With an independent-particle absorption spectrum (r²SCAN+rVV10, shifted to HSE06's gap), we obtain for lithium silver sulfide (Li₃AgS₂) [Ibam] (gap: HSE06, wavelength: 589, thickness: 500) a calculated blueshift of the optical absorption onset from the electronic band gap of 0.60 eV, a spread in the absorption edge across light polarizations of 0.33 eV, an α at λ = 589 nm of 0.00 per μm, a theoretical maximum solar cell efficiency for a film 500 nm thick of 1.1 %, an index of refraction n for 589 nm light of 2.28 and a Δn at 589 nm of 0.025. With r²SCAN, from the optical spectrum, we obtain for palladium mercury selenide (Pd₅HgSe) [P4/mmm] a plasma frequency of the Drude term of 2.96 eV. With r2SCAN meta-GGA, we obtain for lead tungsten oxide (Pb₂WO₅) [C2/c] a mass density of 9.61 g/cm^3, an energy relative to the most stable decomposition products of 41 meV atom⁻¹ and a cohesive energy of the solid of 5.31 eV/atom. With r2SCAN meta-GGA, we obtain for nickel beryllium silicide (Ni₄Be₃Si₃) [P3m1] a minimum over directions of the r2SCAN phonon-limited resistivity ρ at 300 K of 6.51 μΩ-cm, a ratio of the largest to the smallest principal resistivity calculated with r2SCAN of 2.17, a phonon-limited resistivity at 77 K from the Ziman formula (r2SCAN) of 0.57 μΩ-cm, a phonon-limited TCR at 300 K of 0.435 % per K, a Drude mean free time of electrons at 300 K from the r2SCAN functional of 22.8 fs and a r2SCAN plasma frequency of 5.20 eV. With r2SCAN meta-GGA, we obtain for lithium gold nitride (Li₄AuN) [Pmma] a mean atomic volume of 14 Å^3/atom. Calculations on ScTiRhPd intermetallic [F-43m] with r2SCAN meta-GGA yield a mass density of 7.75 g/cm^3, a cohesive energy of the solid of 5.32 eV/atom and a DOS at the Fermi level of 1.027 per eV per atom. With r2SCAN meta-GGA, we obtain for Li2ZnGa3 [R-3m] a mean atomic volume of 17 Å^3/atom. Calculations on MnOSbSm [P4/nmm] (element: Mn) with PBEsol+U+V (U and V by linear response) (remark: 4f moments left out) yield a PBEsol+U+V max. site moment of 4.35 μ_B. Calculations on K4OBr2 [I4/mmm] with vdW-DF-cx yield a net spin moment of 0.0 Bohr magnetons per atom. With PBE0, we obtain for cadmium telluride (CdTe) an enthalpy of formation of -0.6 eV/atom. In the lab, CdTe (F-43m) shows a formation enthalpy of -100.8 kJ/mol (cubic, 298 K). Calculations on rubidium copper chloride (RbCu₃Cl₄) [C2] with r²SCAN+rVV10 yield a mass density of 3.74 g/cm^3 and a cohesive energy of the solid of 3.33 eV/atom. With vdW-DF-cx, we obtain for BiIMoO₇ [P3] a mass density of 5.81 g/cm^3. Calculations on Cl₅Cs₂OV [I4mm] with an independent-particle absorption spectrum (r²SCAN, shifted to HSE06's gap) (remark: by direct transitions alone, 0.24 eV above the indirect gap) yield a photon energy at which the absorption coefficient reaches 1 μm⁻¹ of 2.31 eV. With r2SCAN meta-GGA, we obtain for AsPSe₃ [P3] a net spin moment of 0.0 Bohr magnetons per atom. Calculations on Th2Tl [I4/mcm] with r2SCAN meta-GGA yield a net spin moment of 0.0 Bohr magnetons per atom. With derived from perturbation theory for the dielectric response (r²SCAN), we obtain for BrClLiO₂ [C2/m] an in-plane birefringence of 0.376. Calculations on TlHS [Cmc21] with a calculation of effective masses (r²SCAN on HSE06+D3's structure, without spin-orbit coupling) yield an average hole effective mass of 0.43 m₀, an electron effective mass for density of states calculations of 0.58 m₀, a m*e along the lightest axis of 0.31 m₀, an electron effective mass in the heaviest direction of 0.42 m₀, a CB to CB+1 separation ΔE at the CBM k-point of 0.31 eV and a hole DOS mass of 0.78 m₀. Calculations on TaGe2 [I4/mmm] with r²SCAN+rVV10 yield a net spin moment of 0.0 Bohr magnetons per atom. With HSE06 hybrid DFT, we obtain for hexagonal La₂O₂S a calculated energy gap of 4.1 eV. Calculations on rubidium chloride (RbCl₃) [R-3m] with G0W0 from r²SCAN (with r²SCAN's spin-orbit coupling added) yield a calculated smallest direct gap from G0W0 with spin-orbit coupling of 5.54 eV and a calculated minimum direct gap minus fundamental gap from G0W0 with spin-orbit coupling of 0.22 eV. Calculations on lithium palladium hydride (LiPd₄H₃) [I-4m2] with DFT (PBEsol) yield a mass density of 9.07 g/cm^3 and a DOS at the Fermi level of 0.29 per eV per atom. With r2SCAN meta-GGA, we obtain for L12 Rh₃Zr a line resistivity at 8 nm linewidth and 300 K (square cross-section, r2SCAN) of 19.4 μΩ-cm. Calculations on Br₂Cl₂Cs₂Sn [I4/mmm] with HSE06 hybrid DFT yield a calculated smallest direct gap of 2.00 eV. Calculations on potassium copper selenide (KCu₃Se₂) [C2/m] with HSE06 hybrid DFT yield a calculated smallest direct gap of 1.09 eV. Calculations on Br₄SeW [P-1] with r²SCAN+rVV10 yield an enthalpy of formation of -0.5 eV/atom. Calculations on lutetium iridium carbide (LuIrC₂) [Amm2] with a learned potential, Reuss's bound at 300 K, on a structure that the potential relaxed and DFT didn't yield a Reuss bulk modulus at 300 K from a machine-learning interatomic potential of 142 GPa. Calculations on lithium zirconium sulfide (Li₆Zr₄S₁₁) [C2/m] with r²SCAN, of the electrons alone, at long wavelengths yield a refractive index of 2.628 and an optical anisotropy Δn of 0.434. Calculations on antifluorite Ir₂P with phonons alone in PBEsol, at 300 K, with spin-orbit coupling yield a ρph(300 K) with SOC of 6.01 μΩ-cm and an electronic mean free path ℓ at T = 300 K with spin–orbit interaction of 16.0 nm. Calculations on O₂Se [P4₂/mbc] with G0W0 from r²SCAN, before the exciton yield a calculated QP gap Eg (G₀W₀, no e–h interaction) of 5.87 eV. Calculations on L-FOSb with r²SCAN+D4 yield a mean atomic volume of 16 Å^3/atom. When FOSb (Pnma) is measured, the volume is 16.62 Å³/atom (diffraction). With HSE06 hybrid DFT, we obtain for calcium yttrium titanium oxide (Ca₃Y₂Ti₃O₁₂) [Ia-3d] a calculated energy gap of 5.7 eV. With r²SCAN+rVV10, we obtain for mercury iodide (HgI₂) [Pna2₁] a mass density of 6.26 g/cm^3 and a cohesive energy of the solid of 1.54 eV/atom. When HgI2 (P42/nmc) is measured, the cohesive energy is 1.31 eV per atom (heats of formation). When HgI2 (α (red, tetragonal), P42/nmc) is measured, the density is 6.3 g/cm³.